{"compound": "MgSiN2", "space_group": "P3m1", "method": "PET-OMAD-S (machine-learned potential)", "bulk modulus B0 [GPa]": 157, "lab value": "MgSiN2 (Pna21): bulk modulus 184 GPa (powder)"}
{"compound": "Sn2GePb5", "space_group": "P3m1", "method": "HSE06", "bulk modulus B0 [GPa]": 35}
{"compound": "Ni2Zn2Ge", "space_group": "P-3m1", "method": "PBEsol", "bulk modulus B0 [GPa]": 141}
{"compound": "In5Ga2As7", "space_group": "I-4m2", "method": "PET-OMAD-S (machine-learned potential)", "bulk modulus B0 [GPa]": 54}
{"compound": "Heusler FeCo2Sn", "space_group": "Fm-3m", "method": "PBEsol", "bulk modulus B0 [GPa]": 180}
{"compound": "Pb2CdSTe2", "space_group": "P-3m1", "method": "PBEsol", "bulk modulus B0 [GPa]": 54}
{"compound": "Cs2SrOsO6", "space_group": "Fm-3m", "method": "PBEsol", "bulk modulus B0 [GPa]": 77}
{"compound": "TiAlN2", "space_group": "P4/mmm", "method": "LDA", "bulk modulus B0 [GPa]": 289}
{"compound": "RuNiSi2", "space_group": "Cm", "method": "PBEsol", "bulk modulus B0 [GPa]": 227}
{"compound": "Rh7In", "space_group": "Fm-3m", "method": "PET-OMat-S (machine-learned potential)", "bulk modulus B0 [GPa]": 220}
{"compound": "Cu2ZnAsS4", "space_group": "I-42m", "method": "PBEsol", "bulk modulus B0 [GPa]": 80}
{"compound": "LiSbTe2", "space_group": "R-3m", "method": "PET-OMAD-S+D3(BJ) (machine-learned potential)", "bulk modulus B0 [GPa]": 42}
{"compound": "AgYGaSn", "space_group": "Pmmm", "method": "PBEsol", "bulk modulus B0 [GPa]": 80}
{"compound": "Li2GaAlSe4", "space_group": "I-42m", "method": "MACE-MPA-0 (machine-learned potential)", "bulk modulus B0 [GPa]": 36}
{"compound": "MgSc3O", "space_group": "Pmmm", "method": "PBEsol", "bulk modulus B0 [GPa]": 77}
{"compound": "NiB4", "space_group": "R-3m", "method": "SG4", "bulk modulus B0 [GPa]": 265}
{"compound": "B3P2Bi", "space_group": "P3m1", "method": "r2SCAN", "bulk modulus B0 [GPa]": 128}
{"compound": "Zn6S3SeTe2", "space_group": "P3m1", "method": "Stillinger-Weber (force field)", "bulk modulus B0 [GPa]": 100}
{"compound": "InAlS3", "space_group": "Cmc2_1", "method": "rVV10", "bulk modulus B0 [GPa]": 40}
{"compound": "ZrNiB4", "space_group": "Cmmm", "method": "PET-OMat-S (machine-learned potential)", "bulk modulus B0 [GPa]": 234}
{"compound": "La2Ni4ZnGe3", "space_group": "P-4m2", "method": "MACE-MPA-0 (machine-learned potential)", "bulk modulus B0 [GPa]": 92}
{"compound": "RuAl7", "space_group": "P-1", "method": "PET-OMAD-S (machine-learned potential)", "bulk modulus B0 [GPa]": 105}
{"compound": "Ni2PdZn3", "space_group": "P4/mmm", "method": "MACE-MPA-0 (machine-learned potential)", "remark": "doubtful: the cell is unstable against strain in DFT", "bulk modulus B0 [GPa]": 136}
{"compound": "Ba2RhNbO6", "space_group": "Fm-3m", "method": "PBEsol", "bulk modulus B0 [GPa]": 182}